DFT results

Within r2SCAN+rVV10, the interface between Tl(0001) and rutile-type TiO₂(100) is found to have a film–substrate separation of 2.51 Å.
RuB₂(100) on a hexagonal BN(0001) substrate was studied in r2SCAN+rVV10, where its shortest interatomic distance across the interface equals 3.20 Å and its interface dipole barrier equals 0.870 eV.
I41/amd Sn(100) on P42/mnm MgF2(110) was studied in r2SCAN+rVV10 (remark: this method failed a lab check: work of separation), where its interface separation energy equals 0.351 J/m².
Within r2SCAN+rVV10, cubic LaAlO₃(100) on a cubic C(100) substrate is found to have a shortest interatomic distance across the interface of 1.33 Å.
Within r2SCAN, monoclinic In₂Si₂O₇ [C2/m] is found to have an atomic volume of 12.0 Å³ per atom. As measured, it has a volume of 11.89 Å³/atom (300 K, diffraction).
rhombohedral calcium palladium oxide Ca₂Pd₃O₈ [R-3m] was studied in r2SCAN, where its in-plane strain for the best match to a 4H-SiC(0001) substrate without symmetry breaking equals 0.6 %, its minimal coincident interface area (MCIA) with 4H-SiC(0001) at 2% tolerance equals 33 Å², its strain ε of the best simple, symmetry-retaining epitaxial fit to 4H-SiC(0001) equals 0.6 % and its misfit strain for the best simple match to 4H-SiC(0001) equals 0.6 %.
the interface between Pd(111) and LaAlO₃(11−20) was studied in r2SCAN+rVV10, where its film–substrate separation equals 1.90 Å.
Within r2SCAN+rVV10 with HSE06 band edges, Ca₃SnO(110) with a Rb₂O(110) overlayer, lattice match 3 is found to have a valence band discontinuity ΔEv (positive if higher in the film) of -2.81 eV and a conduction band discontinuity ΔEc (positive if higher in the film) of -0.306 eV.
Within r2SCAN+rVV10, BeSe(111)A on a hexagonal Si₃N₄(0001) substrate is found to have an interface separation energy of 2.40 J/m², a shortest interatomic distance across the interface of 1.61 Å and an interface dipole barrier of -1.22 eV.
orthorhombic In₅P₃S₃ [Pmm2] was studied in HSE06, where its computed Eg equals 1.73 eV.
P6/mmm HfB2(10-11) on F-43m AlAs(110) was studied in r2SCAN+rVV10, where its shortest interatomic distance across the interface equals 2.08 Å and its interface dipole barrier equals -0.0848 eV.
Within r2SCAN+rVV10, Fm-3m TaN(100) on P-3m1 Mg3Sb2(0001), fit 2 (remark: this method failed a lab check: work of separation) is found to have an interface separation energy of 1.25 J/m².